Calculated properties

orthorhombic Cs₂Li₂ZrSe₄ in C222, neutral Li-site vacancy (V_Li) (site 2 of 2), 36-atom cell, chemical potentials of the pure elements; optB88-vdW (remark: doubtful: it includes the strain energy of another functional's geometry); energy of formation 3.02 eV
HfSnSe2Te2 in P3m1, Br substituting for Te (next to 3 Hf), 1 in 8; vdW-DF3-opt2; electronic density of states near the Fermi level (within about 0.4 eV) 0.350 states/eV per atom
tetragonal Zn₄SSeTe₂ in I-4, neutral Te-site vacancy (V_Te) (site 1 of 2), 32-atom cell, chemical potentials of the pure elements; r²SCAN; energy of formation 3.25 eV
tetragonal MgZrGa₂ in P4/mmm, Zn substitutional on Ga (Zn_Ga), 1/16 substitution; r2SCAN+SOC; electronic density of states near the Fermi level (within about 0.4 eV) 0.287 states/eV per atom
Mg2Pd3Cu3 in Pmmm, Ag substituting for Cu (next to 4 Cu, 4 Mg and 4 Pd), 1 in 12; r²SCAN; substitution energy E_sub -0.06 eV
HfNbAg, (100) film, about 8 Å thick; MGGAC; work function 3.72 eV
(11-20)-oriented trigonal SrZn₂P₂ surface in P-3m1, film thickness 8.1 Å; HLE16; IP 4.95 eV [measured: SrZn2P2 (P-3m1): ionisation energy = 5 eV (powder, photoelectron yield spectroscopy)]
Ta3Si5C8 in P3m1, Nb substituting for Ta (site 1 of 3), 16.7% Nb; HSE; electronic density of states near the Fermi level (within about 0.4 eV) 0.233 states/eV per atom
(11-20)-oriented hexagonal SrZnSi surface in P6₃/mmc, film thickness 8.5 Å; PET-OMAD-S (machine-learned potential); E_surf 1.03 J m-2
tetragonal MgScNi in P4/mmm; vdW-DF2 (remark: doubtful: it includes the strain energy of another functional's geometry); formation energy -0.33 eV per atom
monoclinic Sb₂AsS₂ in C2/m, Rh substitutional on Sb (Rh_Sb) (3-fold site), 1/12 substitution; rev-vdW-DF2; substitution energy E_sub 0.65 eV
monoclinic RuIr in Cm; rev-vdW-DF2; electronic density of states near the Fermi level (within about 0.4 eV) 0.937 states/eV per atom